Calculated properties

At the HSE level, Ba4GeP [P4/mmm] (+3.6% shear strain between [110] and [001]) shows a calculated band gap of 0.00 eV.
According to optB88-vdW, CsRb2InBr4 [P2/m] has a calculated band gap of 3.19 eV.
According to GGA-PBEsol, NiGe2 [Pnnm] has a formation energy of -0.20 eV per atom.
According to HSE, Cu2NiSc3 [P4/mmm] (remark: doubtful: it includes the strain energy of another functional's geometry) has a formation energy of -0.34 eV per atom.
At the GGA-PBEsol level, MgCdS2 [R3m] (+1% uniaxial strain along [0001], other dimensions held) shows a calculated band gap of 1.79 eV.
At the HSE level, SnLiCa [I4/mmm] shows a lowest optical phonon at the zone centre (negative if imaginary) of 67.45 cm⁻¹.
At the HSE level, VCa2N3 [C2/c] shows a calculated band gap of 1.39 eV.
At the GGA-PBEsol level, GaAlCu2STe3 [P1] (remark: doubtful) shows an electron effective mass of 0.23 electron masses.
At the r²SCAN level, CaSrBa2Te4 [P2/m] shows a lattice constant a of 8.330 Å, a lattice constant b of 4.811 Å, a lattice constant c of 8.345 Å, a density of 4.807 g/cm³, a mean distance to the nearest neighbour of 3.347 Å and a β of the conventional cell of 109.4 °.
At the MS2 level, AlIn2P2As [I-4m2] (on the lattice of Ga2AlP2As) shows a calculated smallest direct gap of 1.816 eV.
According to HISS+SOC, molybdenum trioxide-II [P2_1/m] (-1.5% uniaxial strain along [001]) has a calculated smallest direct gap of 4.965 eV. When MoO3 (orthorhombic alpha-MoO3, Pnma) is measured, the smallest direct gap is 3.2 eV (nanostructure, diffuse reflectance spectroscopy).
At the r²SCAN level, Zn3Hg2S2Te3 [Imm2] (-2% uniaxial strain along [100]) (remark: without LO-TO splitting) shows a highest zone-center phonon of 276 cm⁻¹.
According to HSE, Mg2Sc2Zr [I4/mmm] (remark: without LO-TO splitting) has a highest zone-center phonon of 251 cm⁻¹.
At the GGA-PBEsol level, Pb7C3 [Imm2] shows a density of states within about 0.2 eV of the Fermi level of 0.412 states/eV per atom.
At the r²SCAN level, C15 Co2Zr [Fd-3m] (-1.6% uniaxial strain along [001]) shows a resistivity times mean free path, ρλ (along c) of 8.562 10⁻¹⁶ Ω m², an energy relative to the unstrained cell of 2.308 meV/atom and a uniaxial stress, positive in tension of -3.452 GPa.
According to r²SCAN, La3YRh4 [Cm] has a density of 8.304 g/cm³, a mean distance to the nearest neighbour of 2.874 Å, a lattice constant a of 7.881 Å, a lattice constant b of 8.308 Å, a lattice constant c of 5.938 Å and a β of the conventional cell of 109.3 °.